r2SCAN meta-GGA run on zinc-blende Si0.5Ge0.5 (space group F-43m), +2.4% shear, axes [001] and [110] (remark: without LO-TO splitting) finished: highest optical phonon frequency at Γ = 420 cm^-1 [experiment: Si0.5Ge0.5 (diamond-type random alloy, Fd-3m): highest zone-centre phonon = 490 cm⁻¹ (film, 300 K, Raman scattering)]
optB86b-vdW run on RuPt2AgAl2 (space group P-4m2) finished: calculated VBM–CBM gap = 0.00 eV
DFT-LDA run on SrSnSe2 (space group R-3m) finished: calculated VBM–CBM gap = 0.89 eV
DFT (PBEsol) run on AgTlGeCl6 (space group P312) finished: volume = 28.0 Å³/atom
r2SCAN+SOC run on Hf2ZrGa3Al6 (space group Fmmm), +0.8% biaxial strain in the (001) plane finished: density of states within about 0.4 eV of the Fermi energy = 0.286 states/eV per atom, energy difference ΔE with respect to the unstrained lattice = 2.023 meV per atom, average in-plane normal stress (+ tensile, − compressive) = 2.301 GPa
r2SCAN meta-GGA run on Be2C3 (space group Pnnm), under uniaxial strain of +2.4% in the [010] direction finished: distance from beryllium to the furthest atom in its first coordination sphere = 2.375 Å, mean transverse normal strain = -0.473 %
DFT (PBEsol) run on Ti6Al2P (space group P-62m) finished: volume = 15.8 Å³/atom
GW (G0W0@r2SCAN) run on H (space group Pa-3), under 2 GPa finished: calculated VBM–CBM gap = 13.90 eV [experiment: H2 (solid, P63/mmc) at ambient pressure: optical gap = 11.1 eV (solid hydrogen, absorption edge, approximate)]